Computed values

tetragonal Ba<sub>2</sub>TiTaO<sub>6</sub> in No. 123, (110) in-plane biaxial strain of -1% / r²SCAN / DOS within ~0.2 eV of E<sub>F</sub>: 0.223 states/eV per atom
ReO3-type tungstic oxide / PET-OMAD-S (machine-learned potential) (remark: without LO-TO splitting) / highest phonon wavenumber at q = 0 (without LO–TO splitting): 582 cm-1
tetragonal CoFe<sub>7</sub>N<sub>2</sub> in No. 123 / SevenNet-l3i5 (machine-learned potential) / atomic volume: 10.2 Å³ per atom
Nb3V3As2 in R32, +0.8% uniaxial strain along [11-20] / GGA-PBE / strain-induced change in total energy: 0.613 meV/atom / uniaxial normal stress (compression negative): 1.710 GPa
cubic gallium(III) nitride / PET-OMAD-S (machine-learned potential) / Voigt–Reuss–Hill shear modulus: 99.98 GPa / Young's modulus (Voigt–Reuss–Hill average): 252.9 GPa / c<sub>11</sub>: 260.4 GPa / c<sub>12</sub>: 138.8 GPa / c<sub>44</sub>: 139.5 GPa / Voigt-Reuss-Hill Poisson ratio ν<sub>VRH</sub>: 0.265 [experiment: C11 285 GPa (4.7 K, picosecond acoustics); GaN (F-43m): Young's modulus 293 GPa (film, Berkovich nanoindentation), C12 149 GPa (film, 515 nm, 295 K, surface Brillouin scattering), C44 157.7 GPa (film, 515 nm, 295 K, surface Brillouin scattering); GaN (P63mc): Poisson's ratio 0.23 (biaxial strain, survey of literature data, x-ray lattice strain); GaN (wurtzite, P63mc): shear modulus 121 GPa (single crystal, indentation)]
monoclinic TaSi<sub>5</sub>C<sub>5</sub>Sn in No. 8 / GGA-PBE / ΔH<sub>f</sub>: 0.20 eV atom⁻¹
rhombohedral Ca<sub>2</sub>SiCO<sub>6</sub> in No. 155, (0001) in-plane biaxial strain of +2.4% / GGA-PBE / computed direct gap E<sub>g</sub>,dir: 3.783 eV
Hf4Zn3 in P6/mmm / PET-OMat-S (machine-learned potential) / lowest q = 0 optical phonon frequency ν<sub>opt</sub> (minus sign if imaginary): 62.05 cm-1
orthorhombic Ge<sub>9</sub>Si in No. 44 / GGA-PBEsol / atomic volume: 22.6 Å³ per atom
HfTiTaN3 in P3m1 / DFT-LDA / DOS within ~0.2 eV of E<sub>F</sub>: 0.367 states/eV per atom
cubic perovskite cesium lead trichloride / r²SCAN / conduction-band effective mass: 0.28 m₀
trigonal Sn<sub>3</sub>S<sub>4</sub>Se<sub>2</sub> in No. 156 / PET-MAD-S 1.6+D3(BJ) (machine-learned potential) / ΔH<sub>f</sub>: -0.53 eV atom⁻¹